DFT results

crystal  space group  system  functional  remark  result  experiment
Rh2Zn4GeSi  P-6m2  -  HSE06  -  calculated band gap E$_g$ 0.00 eV  -
SrTa2O6  C2/m  -  RS-DDH  -  calculated minimum direct band gap 6.728 eV  SrTa2O6 (orthorhombic, Pnma): band gap = 4.4 eV
Mg2CdO3  Immm  -  PBEsol  without LO-TO splitting  maximum zone-center phonon frequency (no LO-TO splitting) 506 1/cm  -
3R-CuAlO$_2$  -  under uniaxial strain of +1% in the [0001] direction  AM05  -  volume per atom 10.0 Å3/atom  unstrained CuAlO2 (R-3m): volume = 10.04 Å³/atom (diffraction)
KAlSi  P-6m2  -  LDA  doubtful: it includes the strain energy of another functional's geometry  formation energy from the elements -0.05 eV/atom  -
CSe2  Cmce  at 3 GPa  HSE06+D3  doubtful: two programs disagree under rVV10  lowest zone-center optical phonon frequency (negative if imaginary) 42.71 1/cm  -
ordered K$_2$S$_{0.5}$Se$_{0.5}$  R-3m  -  HSE06  -  calculated minimum direct band gap 3.247 eV  -
NaBiHf$_2$O$_6$  Imm2  -  HISS+SOC  -  lowest zone-center optical phonon frequency (negative if imaginary) 52.91 1/cm  -
Cu2SnS3  Imm2  at 12 GPa  HSE03  without LO-TO splitting  maximum zone-center phonon frequency (no LO-TO splitting) 421 1/cm  -
HgGaAlTe$_2$SSe  P1  -  PBEsol  -  volume per atom 27.6 Å3/atom  -
Cr$_2$PtAu$_5$  I4/mmm  -  HSE06  -  magnetic moment per atom 1.17 μ_B/atom  -
delafossite CuGaO$_2$  -  at 7.5 gigapascals  MVS  -  calculated band gap E$_g$ 1.72 eV  CuGaO2 (R-3m) at ambient pressure: band gap = 2.55 eV (powder, optical absorption)
ordered In$_{0.75}$Ga$_{0.25}$P$_{0.75}$Sb$_{0.25}$  R3m  under uniaxial strain of +3% in the [1-100] direction  r2SCAN  -  a-axis length 4.303 angstrom; cell parameter along the c axis 41.04 angstrom; density ρ 4.857 g/cc; mean nearest-neighbour distance 2.522 angstrom; shortest Sb–neighbor distance in the first coordination shell 2.620 angstrom; d$_{max}$ from Sb to its first coordination shell 2.832 angstrom  -
ordered LaPtSb$_{0.25}$As$_{0.75}$  Imm2  -  MACE-MPA-0 (machine-learned potential)  -  highest phonon frequency at q = 0 for the cell used in the calculation 211.3 1/cm  -
KNa$_2$Hg$_3$SbP  R3m  using the KNa$_2$Au$_3$SbP cell parameters  PET-OMAD-S (machine-learned potential)  without LO-TO splitting  maximum zone-center phonon frequency (no LO-TO splitting) 268 1/cm  -
CaYIr$_4$  F-43m  +3% biaxial strain in (001), no Poisson relaxation  PBEsol  -  mean nearest-neighbour distance 2.831 angstrom; shortest Ca–neighbor distance in the first coordination shell 3.122 angstrom; d$_{max}$ from Ca to its first coordination shell 3.308 angstrom  -
NbNi4  I4/m  -  r2SCAN  -  lowest zone-center optical phonon frequency (negative if imaginary) 181.6 1/cm  -
Sc2SnSe2S2  Cm  -  r2SCAN  -  hole effective mass m$_h$* harmonically averaged over directions 0.521 m0; highest phonon frequency at q = 0 for the cell used in the calculation 314.1 1/cm; ΔE$_{mix}$ vs. C2/m Sc$_2$SnSe$_4$ and C2/m Sc$_2$SnS$_4$ 0.375 meV per atom  -
ordered Sc$_{0.25}$Ga$_{0.25}$Al$_{0.5}$N  Pm  -1.5% biaxial strain in (100), no Poisson relaxation  DD-RSH-CAM  -  calculated minimum direct band gap 5.189 eV  -
CoCu$_3$Al$_2$  Cmmm  -  r2SCAN  -  density ρ 6.985 g/cc; mean nearest-neighbour distance 2.477 angstrom; a-axis length 3.765 angstrom; cell parameter along the b axis 10.87 angstrom; cell parameter along the c axis 3.526 angstrom; ⟨d$_{NN}$⟩ (Co site, 12-fold coordination) 2.542 angstrom  -
CsKLi$_2$ZrSe$_4$  P2  under uniaxial strain of -3% in the [100] direction  DD-PBE0  -  calculated minimum direct band gap 4.190 eV  -
ordered Sn$_{0.5}$Si$_{0.5}$Ge$_2$N$_4$  Pm  -  PET-OMAD-S+D3(BJ) (machine-learned potential)  -  formation energy from the elements -0.32 eV/atom  -
LuTaN2  P63/mmc  -  HSE06  without LO-TO splitting  maximum zone-center phonon frequency (no LO-TO splitting) 696 1/cm  -
ordered BaAl$_{1.5}$Ga$_{0.5}$Te$_4$  P-42m  -  PET-OMAD-S (machine-learned potential)  -  volume per atom 33.8 Å3/atom  -